Compound  Space group  System  Method  Calculated band gap [eV]  measured
Cu3PSe4 (copper selenophosphate)  I-42m, no. 121  -  PBEsol  0.00  Cu3PSe4 (Pmn21): band gap 1.35 eV (optical band gap)
chalcopyrite copper indium selenide  -  under uniaxial strain of -1.6% in the [110] direction  r2SCAN0  1.57  unstrained CuInSe2 (I-42d): band gap 1.0 eV
wurtzite gallium monoarsenide  -  applied [0001]–[11-20] shear of +2.25%  HISS  1.75  unstrained GaAs (F-43m): band gap 1.35 eV (direct)
Mo2SSe3  P-1, no. 2  -  rVV10  0.00  -
AgNCO  P21/m  +1% biaxial strain in the (001) plane  HSE06+D3  4.47  -
BAl3N3P  Amm2, no. 38  -  HSE12s  1.73  -
SiBr4  I-42m  at 4 GPa  DD-RSH-CAM  6.34  -
RbCa2TaO5  Immm, no. 71  -  r2SCAN  3.68  -
PtAg3  Pm-3m, no. 221  -  rMS-RPBEl  0.00  -
Cr2SiMoC4  P3m1, no. 156  constrained to the Ti2SiMoC4 lattice  PBEsol  0.00  -
RbScO2  P6_3/mmc, no. 194  -  evGW0@PBEsol  5.81  -
ZnHg4S4Te  I-4  -  HSE06  0.67  -